When rhombohedral Al2Ga3PAs4 in R3m, No. 160 (+1% uniaxial deformation along [0001]) is calculated with MACE-MPA-0+D3(BJ) (machine-learned potential), the volume per atom is 22 Å^3/atom.
We ran r2SCAN on trigonal GaInN2 in P3m1, No. 156 (-1.5% isotropic strain within the (11-20) plane) and found that its volume per atom is 13 Å^3/atom.
We ran r2SCAN on hexagonal Y2OTe2 in P-6m2, No. 187 (-2% uniaxial deformation along [0001]) and found that its total energy per atom referenced to zero strain is 6.358 meV/atom and its longitudinal stress in uniaxial tension (+) or compression (−) is -3.685 GPa.
We ran r2SCAN on rhombohedral GaIn3SbP3 in R3m, No. 160 (under biaxial strain of -1.5% in the (0001) plane, other dimensions fixed) and found that its total energy per atom referenced to zero strain is 5.873 meV/atom and its average in-plane normal stress (+ tensile, − compressive) is -2.448 GPa.
When tetragonal TiHfSr2O6 in I4/m, No. 87 (-1.5% isotropic strain within the (001) plane) is calculated with LAK (remark: doubtful), the reciprocal of the direction-averaged inverse hole effective mass is 1.998 m0.
We ran PBE on gamma′-AlNi3 in Pm-3m, No. 221 and found that its volume per atom is 11 Å^3/atom.
When trigonal HfSi2C3 in P3m1, No. 156 is calculated with PBEsol, the reciprocal of the direction-averaged inverse hole effective mass is 0.614 m0.
We ran WC on tetragonal VNiLa2O6 in P4/mmm, No. 123 and found that its calculated VBM–CBM gap is 0.0 eV.
As measured, GaN (F-43m) has a C11 of 285 GPa (4.7 K, picosecond acoustics). As measured, GaN (F-43m) has a Young's modulus of 293 GPa (film, Berkovich nanoindentation), a C12 of 149 GPa (film, 515 nm, 295 K, surface Brillouin scattering) and a C44 of 157.7 GPa (film, 515 nm, 295 K, surface Brillouin scattering). As measured, GaN (P63mc) has a shear modulus of 123 GPa (isotropic average of measured elastic constants). When zinc-blende GaN in F-43m is calculated with PBEsol, the G_Hill is 103.7 GPa, the Hill Young's modulus EH is 262.1 GPa, the elastic modulus C11 is 265.4 GPa, the elastic modulus C12 is 144.5 GPa and the elastic modulus C44 is 148.9 GPa.
We ran LDA on monoclinic NiFeS4 in P2/m, No. 10 (+0.5% uniaxial deformation along [100]) and found that its density of states within about 0.2 eV of the Fermi energy is 0.554 states/eV per atom, its total energy per atom referenced to zero strain is 0.190 meV/atom and its longitudinal stress in uniaxial tension (+) or compression (−) is 1.041 GPa.
When monoclinic SnGe3Se4 in Pm, No. 6 (-3% isotropic strain within the (001) plane) is calculated with PBE0 (remark: doubtful: the step to a band edge, which was taken from another method's bands, may not hold here), the calculated lowest direct bandgap is 1.490 eV.
When orthorhombic InSc4N5 in Immm, No. 71 (under biaxial strain of +1.6% in the (010) plane, other dimensions fixed) is calculated with LDA, the total energy per atom referenced to zero strain is 8.949 meV/atom and the average in-plane normal stress (+ tensile, − compressive) is 7.597 GPa.
When orthorhombic BiCdS2Cl in Pnma, No. 62 is calculated with HSE06@PBE, the calculated VBM–CBM gap is 2.9 eV.
When orthorhombic ZnMnCdS3 in Imm2, No. 44 is calculated with PBEsol, the magnetization M is 0.0 μB per atom.
We ran PET-OMAD-S (machine-learned potential) on tetragonal Ge3Si in P-4m2, No. 115 and found that its formation energy per atom is 0.0 eV atom⁻¹.
We ran HSE06 on rhombohedral NbLi7O6 in R3, No. 146 and found that its calculated VBM–CBM gap is 5.3 eV.
When orthorhombic Co2Mn2N in Cmmm, No. 65 is calculated with HSE06, the magnetization M is 1.8 μB per atom.
When orthorhombic In2ScN3 in Cmc21, No. 36 (-1% uniaxial deformation along [001]) is calculated with HSE06, the calculated lowest direct bandgap is 2.680 eV.
When KYF4 in R-3m is calculated with PBEsol, the lowest zone-center optical phonon frequency (negative if imaginary) is 90.06 cm-1, the average high-frequency dielectric constant is 2.237, the long-wavelength refractive index n∞ averaged over polarisation directions is 1.496 and the refractive index difference ne − no is 0.007.
We ran PBE on Fe3CoNi2 in Pmmm (at 7.5 GPa) and found that its volume per atom is 11 Å^3/atom.
We ran PBEsol on TiAl in C2/m and found that its volume per atom is 16 Å^3/atom.
We ran r2SCAN on monoclinic AlInO3 in Cm, No. 8 and found that its unit cell dimension a is 12.02 Å, its length of lattice vector b is 3.092 Å, its cell length c is 6.404 Å, its theoretical density is 5.538 g/cc, its avg. NN distance rNN is 1.898 Å and its conventional-cell β is 106.9 deg.
We ran PET-OMAD-S (machine-learned potential) on Ag2Cu2Al in R3m (+0.8% biaxial strain in the (0001) plane) and found that its volume per atom is 15 Å^3/atom.
When cubic ZrN (uniaxial [111] strain of +3%, laterally clamped) is calculated with PBEsol, the lowest zone-center optical phonon frequency (negative if imaginary) is 467.7 cm-1.